Formula	Space group	Theory	Average volume per atom [A^3/atom]	experiment
Li2PtP	#216	PBEsol	12.2	-
Cs3AsO4	#42	r²SCAN	23.8	Cs3AsO4 (Pnma): volume = 23.30 Å³/atom (diffraction)
CsLaS2	R-3m	r²SCAN	32.9	-
PH4Br	P4/nmm	r²SCAN+rVV10	12.7	-
Pb(HCO2)(OH)	#2	r²SCAN	12.6	-
Hg2Zn2TeSe3	C2	r²SCAN+rVV10	26.8	-
K4Li3Be3(BF4)F12	#9	r²SCAN+rVV10	14.8	-
Zn2(NH2)F3	#11	r²SCAN+rVV10	10.8	-
NdCuOTe	P4/nmm	r²SCAN	19.8	-
CsAlSiS4	I-4	r²SCAN+rVV10	27.3	-
NaReP2	P63/mmc	r²SCAN+rVV10	17.0	-
LuSnSbO6	#149	HSE06	12.7	-
NdAl2Ge2	#164	r²SCAN	21.6	volume = 21.57 Å³/atom (diffraction)
YAG (Y3Al5O12)	-	r²SCAN	10.8	volume = 10.83 Å³/atom (diffraction)
PtGa6Si2O9	#225	r²SCAN	11.5	-
KGaSn2O6	#12	r²SCAN	14.1	-
CrB-type YSi	#63	PBEsol	21.1	-
Li2CrO2F	P-3m1	r²SCAN+U	8.5	-
Cs2AuCl4	#65	r²SCAN+rVV10	32.9	-
YSn4Sb5	#166	r²SCAN	29.4	-
LiBeN	#129	r²SCAN+rVV10	7.0	LiBeN (P21/c): volume = 8.58 Å³/atom (diffraction)
LuCl3	#194	r²SCAN+D4	32.0	-
LaThBeSi3	Pmm2	r²SCAN+rVV10	20.1	-
Na2(NO2)(NO3)	#1	r²SCAN	12.8	-